Computed values

SrPdO3 (strontium palladium oxide) (space group P6_3/mmc, #194), on the lattice of BaPdO3
functional: HSE
calculated energy gap: 3.23 eV

RhCoAl intermetallic (space group Fmmm, #69)
functional: vdW-DF
density of states N(E) averaged over approximately EF ± 0.2 eV: 0.792 states/eV per atom
spin polarization near the Fermi level: -37.37 %
max. atomic spin moment ms: 1.586 μB

Na2SO3 (sodium sulfite) (space group P2_1/c, #14)
functional: SevenNet-0 (machine-learned potential)
E_f: -1.70 eV/atom
measured: Na2SO3 (P-3): formation enthalpy -1.9399 eV/atom (298.15 K)

InSbS2 (space group P4/mmm)
functional: GAM
incompressibility: 44 GPa

RuGe (ruthenium germanide) (space group C2/m, #12)
functional: PET-OMAD-S (machine-learned potential)
mean atomic volume: 14.9 Å³ per atom

PtCo3Ni intermetallic (space group R3m, #160), -0.75% uniaxial strain along [010]
functional: GGA-PBEsol
mean atomic volume: 11.6 Å³ per atom

Sc8Te3Se (space group Amm2, #38)
functional: GGA-PBEsol
incompressibility: 80 GPa

ScHf2Fe9 intermetallic (space group R-3m, #166), +4.5% biaxial strain in the (0001) plane
functional: GGA-PBEsol
remark: doubtful
strain energy: 41.46 meV/atom

In2Ga4Te5Se (space group Cm), +3% biaxial strain in the (010) plane
functional: HSE06+D3
mean atomic volume: 33.3 Å³ per atom

YScIn2N4 (yttrium scandium indium nitride) (space group I-4m2, #119)
functional: HSE
energy at which optical absorption first reaches 10 per micrometre: 3.667 eV
optical reflectance for 589 nm light: 22.52 %
n at 589 nm: 2.806
k (589 nm): 0.000
n at 193 nm: 2.494
k (193 nm): 1.780

rutile VO2 (space group P42/mnm), +3.38% shear strain between [110] and [001]
functional: MS-B86bl
net spin moment: 0.33 μB/atom

K2LiBi intermetallic (space group Cmcm, #63)
functional: GGA-PBEsol
me*: 0.10 m_e

FePd5Sb (iron palladium antimonide) (space group P4/mmm, #123), -1.5% uniaxial strain along [110]
functional: r²SCAN
net spin moment: 0.00 μB/atom

Ti3AlN (space group Pm-3m)
functional: r²SCAN
a: 4.117 angstrom
volumetric mass density: 4.394 g/cm³
avg. NN distance rNN: 2.229 angstrom
distance from nitrogen to the closest atom in its first coordination shell: 2.058 angstrom
d_max from N to its first coordination shell: 2.058 angstrom
measured: a = 4.112 Å (cubic)

Hf3Pt intermetallic (space group Cmcm, #63)
functional: HSE
remark: doubtful: it includes the strain energy of another functional's geometry
E_f: -0.60 eV/atom

TaCr2AlC2 (tantalum chromium aluminum carbide) (space group P6_3/mmc, #194)
functional: r²SCAN
S-wave velocity of the polycrystalline material: 3.794 km/s
Debye temperature (elastic): 550.2 K

Ni2Pd4Cu3Sn3 intermetallic (space group P3m1, #156), at 6 GPa
functional: r²SCAN
calculated energy gap: 0.00 eV

NbMoC2 (space group P-6m2)
functional: RPA@r2SCAN
E − E(P-62m ordering): -5.719 meV/atom

ZrMn2Zn3 intermetallic (space group P4/mmm, #123), -3% biaxial strain in the (001) plane, other dimensions held
functional: GGA-PBEsol
net spin moment: 0.00 μB/atom

Nb2V2Cr6CoNi (space group P2/m, #10)
functional: GGA-PBEsol
E_f: -0.02 eV/atom

LaCuO2 (space group P63/mmc)
functional: GGA-PBEsol
energy at which optical absorption first reaches 10 per micrometre: 2.783 eV
optical reflectance for 589 nm light: 18.83 %
n at 589 nm: 2.533
k (589 nm): 0.000
n at 193 nm: 2.004
k (193 nm): 0.911

C4H12Br6O4Ta2 (space group P-1), at 1 GPa
functional: r2SCAN+D3(BJ)
a: 6.288 angstrom
lattice constant b: 7.089 angstrom
unit-cell edge length c: 9.095 angstrom
volumetric mass density: 4.179 g/cm³
avg. NN distance rNN: 1.492 angstrom
distance from oxygen to the closest atom in its first coordination shell: 1.404 angstrom
measured: C4H12Br6O4Ta2 (P-1): a = 6.51, b = 7.174, c = 9.206 Å (100 K, X-ray diffraction, on the paper's own axes)

VZrPt2S8 (vanadium zirconium platinum sulfide) (space group P3m1, #156), at 1.5 GPa
functional: HSE06+D3(BJ)
calculated energy gap: 0.00 eV

SrEu4Ag5 intermetallic (space group P4/mmm, #123)
functional: GGA-PBEsol
incompressibility: 42 GPa